Calculated properties

ScHf5N4 (space group #12) was studied in DFT (r2SCAN), where its volume per atom equals 14 Å^3/atom.

PbVO2H (space group #123) was studied in rSCAN (remark: doubtful: it includes the strain energy of another functional's geometry), where its E_form equals -1.4 eV/atom.

CuBiO2 (space group #194) was studied in hybrid DFT (HSE06), where its absorption edge at α = 10 μm⁻¹ equals 3.282 eV, its optical reflectivity at a wavelength of 589 nm equals 16.32 %, its RI at 589 nm equals 2.356, its k (589 nm) equals 0.000, its RI at 193 nm equals 2.151 and its k (193 nm) equals 1.387.

Within hybrid DFT (HSE06), CdGa2 (space group #139) (remark: doubtful: it relaxed to a cell whose proportions differ from the given one's by over 8%) is found to have a computed Eg of 0.0 eV.

LaCoSnN (space group #129) was studied in DFT (r2SCAN), where its DOS within ~0.2 eV of EF equals 0.312 states/eV per atom, its degree of spin polarisation around EF equals 2.24 % and its largest on-site spin moment equals 1.492 Bohr magnetons.

When C14H16N2O6 (P-1) is measured, the volume is 9.51 Å³/atom (298 K, diffraction). C14H16N2O6 (space group #2) was studied in r2SCAN+D3(BJ)-ATM, where its volume per atom equals 9 Å^3/atom.

GePbC2 (space group #156) was studied in DFT (r2SCAN), where its mass per unit volume equals 8.184 g cm⁻³, its average nearest-neighbor distance ⟨dNN⟩ equals 2.009 Å, its unit cell dimension a equals 3.297 Å, its c-axis length equals 26.19 Å and its mean first-shell distance at the Pb site equals 2.227 Å.

AgMnTe2 (space group #8) was studied in MACE-MPA-0 (machine-learned potential) (remark: doubtful), where its volume per atom equals 27 Å^3/atom.

Within TM, IrSbSe (space group #14) is found to have a hole conductivity effective mass (directional harmonic mean) of 0.332 m_e.

Within PBEsol+D3(BJ), Cs2N3I (space group #127) is found to have a hole conductivity effective mass (directional harmonic mean) of 1.079 m_e.

Within HSE06+D3(BJ), CdClI (space group C2/m) is found to have a CBM effective mass of 0.29 m_e.

BaMo2O4 (space group #141) was studied in BLYP, where its largest on-site spin moment equals 1.981 Bohr magnetons.